CdInAlO4 (R3m) by MACE-MPA-0+D3(BJ) (machine-learned potential) => B_0 151 GPa
SnAlAsSe (P4/mmm) by PET-OMat-S (machine-learned potential) => Voigt–Reuss–Hill shear modulus 36.71 GPa, modulus of elasticity (Hill average) 92.14 GPa, second-order elastic constant C11 110.0 GPa, second-order elastic constant C12 47.52 GPa, second-order elastic constant C13 25.45 GPa, second-order elastic constant C33 147.9 GPa
W2MoN3 (P-6m2, #187), biaxially strained by -1% in the (0001) plane by PET-MAD-S 1.6 (machine-learned potential) => E_strain 3.461 meV atom⁻¹, average in-plane stress (tensile positive) -5.752 GPa
MnZnAl4Te8 (C2), -1% biaxial strain in the (001) plane by MACE-MPA-0 (machine-learned potential) => E_strain 1.123 meV atom⁻¹, average in-plane stress (tensile positive) -0.569 GPa
RhCo (P3m1), +2.4% biaxial strain in the (0001) plane by rSCAN => net magnetization 1.32 μB per atom
Ni4TiPbO8 (F-43m) by PBEsol (remark: not the ground state) => Voigt–Reuss–Hill shear modulus 38.68 GPa, modulus of elasticity (Hill average) 108.0 GPa, second-order elastic constant C11 221.8 GPa, second-order elastic constant C12 149.0 GPa, second-order elastic constant C44 40.26 GPa, largest on-site spin moment 1.447 Bohr magnetons
ordered Ge0.5Si0.5O2 (Cmmm, #65) by PBEsol => average electron effective mass 0.34 m0
HfTa2NbN4 (P3m1, #156), P3m1 atomic arrangement with 10% mixed pairs by LDA (remark: doubtful: it includes the strain energy of another functional's geometry) => total energy with respect to the P3m1 configuration with 20% unlike-atom pairs 9.962 meV atom⁻¹
TiSi5C6 (P3m1, #156) by GFN1-xTB (tight binding) => V/N 11.3 Å3/atom
BeS2 (Cccm), +4.5% biaxial strain in the (001) plane by PBEsol (remark: without LO-TO splitting) => top zone-centre optical mode 694 cm⁻¹
Cu6PtGa (P4/mmm) by PET-OMat-S (machine-learned potential) (remark: without LO-TO splitting) => top zone-centre optical mode 225 cm⁻¹
tetragonal GeO2, 2.5 GPa by PET-OMat-S (machine-learned potential) => V/N 9.6 Å3/atom; vs experiment: GeO2 (P42/mnm) at ambient pressure: volume 9.23 Å³/atom (diffraction)
Gd2AuSn4 (P-4m2, #115) by SevenNet-0 (machine-learned potential) => softest optical mode frequency at q = 0 (negative if unstable) 36.20 cm⁻¹
KRbCr2O3 (R-3m, #166), 3 GPa by HSE06 => largest on-site spin moment 2.585 Bohr magnetons
In8Se7S (P3m1), +0.75% shear strain between [11-20] and [0001] by PBE+D3(BJ) => hole conductivity effective mass (directional harmonic mean) 0.112 m0, E_strain 0.054 meV atom⁻¹, shear component of the stress tensor 0.080 GPa
TaTiSi2 (P21/m, #11) by MACE-MPA-0 (machine-learned potential) => softest optical mode frequency at q = 0 (negative if unstable) 106.7 cm⁻¹
NiGe2 (Cmce, #64), biaxially strained by -2% in the (001) plane by r²SCAN => lattice parameter a 10.62 angstrom, unit-cell parameter b 5.621 angstrom, length of lattice vector c 5.807 angstrom, density ρ 7.819 g/cc, nearest-neighbor distance averaged over all atoms 2.464 angstrom, d_min(Ge–first shell) 2.455 angstrom; vs experiment: NiGe2 (Cmce): a = 10.83, b = 5.763, c = 5.762 Å (on the paper's own axes)
MoTe2 (P21/m, #11), biaxially strained by +3% in the (001) plane by PBE+D3(BJ) => distance from Mo to its farthest first-shell neighbor 2.983 angstrom, (001) out-of-plane strain -2.591 %
Ga3AlAs3P (Amm2, #38) by r²SCAN+D4 => hole conductivity effective mass (directional harmonic mean) 0.190 m0
LaTiBiO6 (P312, #149) by PBE => density ρ 6.179 g/cc, nearest-neighbor distance averaged over all atoms 2.061 angstrom, lattice parameter a 5.409 angstrom, length of lattice vector c 5.215 angstrom, ⟨d⟩ from the Bi site to its 6 NNs 2.130 angstrom
MgZn2O3 (Cm, #8), +0.8% [100] uniaxial strain by PET-OMat-S (machine-learned potential) => E_strain 0.303 meV atom⁻¹, σ_uniaxial (tensile > 0) 0.992 GPa
WSe3 (Pm-3m) by PET-MAD-S 1.6 (machine-learned potential) => V/N 29.2 Å3/atom
Cu3Au-type VIr3 by PBEsol => B_0 355 GPa
SnSiSSe3, free-standing 2D crystal, lattice fixed to that of SnGeSSe3 by HSE06 (remark: doubtful: this k-mesh is coarse for a metal) => conduction band minimum below the vacuum level 5.55 eV
Sc2Ge2Te5 (P-3m1, #164), P-3m1 atomic arrangement with 14% mixed pairs by LDA (VWN) (remark: doubtful: it includes the strain energy of another functional's geometry) => total energy with respect to the P-3m1 configuration with 29% unlike-atom pairs -9.590 meV atom⁻¹
PtS2 (P-3m1) by rev-vdW-DF2 => softest optical mode frequency at q = 0 (negative if unstable) 295.1 cm⁻¹
RuSi2 (Fm-3m, #225) by optB88-vdW => V/N 15.5 Å3/atom
Mg4Ge2SnSiN8 (P1), +1.5% shear strain between [001] and [100] by PBE => calculated minimum direct band gap 2.458 eV
Al by LDA => density ρ 2.820 g/cc, nearest-neighbor distance averaged over all atoms 2.822 angstrom, lattice parameter a 3.991 angstrom, ⟨d⟩ from the Al site to its 12 NNs 2.822 angstrom; vs experiment: density 2707 kg/m³ (293 K), a = 4.05 Å (pure aluminum)
ZrSi (Cmmm, #65), optimized from a Cmmm geometry by PBEsol => lattice parameter a 3.888 angstrom, unit-cell parameter b 4.685 angstrom, length of lattice vector c 3.845 angstrom, density ρ 5.658 g/cc, nearest-neighbor distance averaged over all atoms 2.734 angstrom, minimum Zr–neighbor distance d_min 2.734 angstrom; vs experiment: ZrSi (phase not stated): density 5.56 g/cm³ (X-ray)
NiCo2Si2 (P3m1, #156) by LDA => V/N 11.3 Å3/atom
HfZr5Ti4Si6 (Amm2) by PBE => V/N 17.5 Å3/atom